Experiment gives ZnRh2O4 (Fd-3m) a band gap of 2.1 eV (normal spinel, approximate value, ligand-field gap). hybrid DFT (HSE06) gives ZnRh2O4 (space group Fd-3m) a calculated band gap of 2.92 eV.
hybrid DFT (HSE06) gives Sr4V4O11 (space group C2) a calculated band gap of 2.64 eV.
GW (G₀W₀@r2SCAN) predicts that Li2SiS3 (space group Cmc21) (start: r²SCAN) has a calculated band gap of 5.14 eV.
DD-r2SCANH predicts that TmYO3 (space group C2) (remark: 4f levels left out) has a calculated band gap of 6.87 eV.
DFT (r2SCAN) gives HfTi2Sn (space group Cmcm) a calculated band gap of 0.00 eV.
When MgGeN2 (Pna21) is measured, the band gap is 4.28 eV (film, optical transmittance). DFT (r2SCAN) predicts that wurtzite-derived MgGeN2 has a calculated band gap of 3.29 eV.
hybrid DFT (HSE06) predicts that orthorhombic In2Mo3O12 has a calculated band gap of 5.63 eV.
r2SCAN+rVV10 gives ZrTe4 (space group P4/mcc) a calculated band gap of 0.00 eV.
r2SCAN+rVV10 gives Ag3SnTe3 (space group R-3) a calculated band gap of 0.00 eV.
DD-r2SCANH with spin-orbit coupling gives monoclinic double perovskite Sr2ScNbO6 a calculated band gap of 5.45 eV.
DFT (r2SCAN) gives Ca3RhC4 (space group C2/m) a calculated band gap of 0.00 eV.
hybrid DFT (HSE06) gives ZnHPO4·H2O (space group P1) a calculated band gap of 6.28 eV.
hybrid DFT (HSE06) gives K2LiNbSe4 (space group Fddd) a calculated band gap of 2.56 eV.
hybrid DFT (HSE06) predicts that Ba5Bi2O2 (space group Cc) has a calculated band gap of 1.40 eV.
Experimentally, Ag0.5In0.5ZnS2 (alloy) has an optical gap of 1.95 eV (solid solution of ZnS and AgInS2). hybrid DFT (HSE06) gives AgZn2InS4 (space group I-42m) a calculated band gap of 2.18 eV.
DD-RSH-CAM predicts that natroxalate (Na2C2O4) has a calculated band gap of 8.41 eV.
G0W0 with spin-orbit coupling predicts that Zn2TeO5 (space group C2/c) has a calculated band gap of 3.57 eV.
an optimally tuned hybrid with spin-orbit coupling gives pyrite-type MgTe2 (space group Pa-3) a calculated band gap of 1.97 eV.
DFT (r2SCAN) gives CoIr2 (space group Immm) a calculated band gap of 0.00 eV.
hybrid DFT (HSE06) gives Li4Sn3V5O16 (space group P1) a calculated band gap of 1.65 eV.
DD-r2SCANH with spin-orbit coupling gives BaCu2O2 (space group I41/amd) a calculated band gap of 2.92 eV.
rev-vdW-DF2 predicts that BiSbTe3 (space group R-3m) has a calculated band gap of 0.12 eV.
DFT (r2SCAN) gives Sc2Mo (space group C2/m) a calculated band gap of 0.00 eV.
DFT (r2SCAN) predicts that ZrNiAl-type LaPtSn has a calculated band gap of 0.00 eV.
hybrid DFT (HSE06) gives ScSiH (space group Cmcm) a calculated band gap of 0.00 eV.
Experimentally, ScVO4 (I41/amd) has an optical gap of 3.49 eV (77 K, lowest band of the luminescence excitation spectrum). hybrid DFT (HSE06) gives ScVO4 (space group Cmcm) a calculated band gap of 4.63 eV.
DD-r2SCANH with spin-orbit coupling gives Cu2ZnSiSe2S2 (space group Pc) a calculated band gap of 2.70 eV.
r2SCAN+rVV10 gives KAlF4 (space group P4/mbm) a calculated band gap of 8.21 eV.
DD-r2SCANH with spin-orbit coupling predicts that Y2HfO5 (space group Cmcm) has a calculated band gap of 7.01 eV.
r2SCAN0 gives BaDy2O4 (space group Pnma) (remark: 4f levels left out) a calculated band gap of 5.85 eV.
When Li2CdSnS4 (orthorhombic, Pmn21) is measured, the band gap is 3.26 eV. hybrid DFT (HSE06) gives Li2CdSnS4 (space group I-42m) a calculated band gap of 3.01 eV.
DFT (r2SCAN) gives NaZn2InTe4 (space group I-42m) a calculated band gap of 1.45 eV.